Calculated properties

BaCd₂O₄Zn (space group P4/mmm, no. 123) by DFT-PBEsol → formation energy -1.12 eV/atom
K2SnCl6 (space group Fm-3m), +1.2% uniaxial strain along [110] by DFT (LDA) (remark: doubtful) → hole mass (harmonic mean over directions) 1.117 m_e
CrGaI₂S₂, 2D sheet by DFT-HSE06 → electron affinity 4.68 eV
LiFePO4 (space group Pnma), -2% biaxial strain in the (001) plane by DFT-PBEsol (remark: not the ground state) → largest spin moment on one atom 3.575 μB, energy relative to the unstrained cell 5.844 meV/atom, mean in-plane stress, positive in tension -4.287 GPa [experimental value: unstrained LiFePO4 (olivine, orthorhombic, Pnma): ordered moment = 4.09 μB (for Fe, quoted from earlier work)]
CN₃Ti₈ (space group C222, no. 21), +3.6% biaxial strain in the (001) plane, other dimensions held by DFT-PBE → density of states within about 0.4 eV of the Fermi level 0.563 states/eV per atom
4H-stannic sulfide by PBE+D3(BJ) → density 4.481 g/cm³, mean distance to the nearest neighbour 2.582 Å, lattice constant a 3.666 Å, lattice constant c 11.64 Å, shortest distance from Sn to another atom 2.581 Å [experimental value: a = 3.647, c = 11.811 Å (4-layer polytype); SnS2 (hexagonal, P-3m1): density = 4.51 g/cm³]
PbFCl-type FIPb by LAK → calculated smallest direct gap 2.348 eV
Se₈Ti₃Zr (space group P-4m2, no. 115) by DFT-PBEsol → calculated band gap 0.00 eV
HfNbSi2 (space group Pmc21) by r²SCAN+SOC → density of states within about 0.2 eV of the Fermi level 0.432 states/eV per atom
AlGa₃O₆ (space group R3, no. 146) by DFT-PBE → volume 9.7 Å³/atom
Sc5N4P (space group R-3m), +4.5% biaxial strain in the (11-20) plane, other dimensions held by DFT-PBE → density of states within about 0.2 eV of the Fermi level 0.188 states/eV per atom, energy relative to the unstrained cell 57.02 meV/atom, mean in-plane stress, positive in tension 14.45 GPa
CdO₂Zn (space group R3m, no. 160) by DFT (LDA) → volume 13.5 Å³/atom